## AgGeNO (Pmc2<sub>1</sub>, orthorhombic)
MACE-MPA-0 (machine-learned potential) results
average volume per atom: 15.7 Å3/atom

## Pb<sub>4</sub>SSe<sub>2</sub>Te (R3m, rhombohedral), at 2 GPa
mBEEF results
average volume per atom: 28.8 Å3/atom

## Sn<sub>2</sub>SiC (P3m1, trigonal), -1% uniaxial strain along [0001]
DFT-PBEsol results
average volume per atom: 21.0 Å3/atom

## NbHf<sub>3</sub>C<sub>2</sub>N<sub>2</sub> (P4/mmm, tetragonal)
DFT (LDA) results
average volume per atom: 11.3 Å3/atom

## Ag<sub>8</sub>VNb (Cmmm, orthorhombic)
PET-OMat-S (machine-learned potential) results
average volume per atom: 17.4 Å3/atom

## chalcostibite CuSbS<sub>2</sub> (Pnma, orthorhombic), at 6 GPa
PET-OMat-S (machine-learned potential) results
average volume per atom: 19.3 Å3/atom
measured: CuSbS2 (Pnma) at ambient pressure: volume = 20.69 Å³/atom (diffraction)

## hcp Sn
DFT-r2SCAN results
average volume per atom: 26.9 Å3/atom
measured: Sn (I41/amd): volume = 27.05 Å³/atom (diffraction)

## Be<sub>2</sub>FrBO<sub>3</sub>F<sub>2</sub> (R32, rhombohedral)
BEEF-vdW results
average volume per atom: 14.8 Å3/atom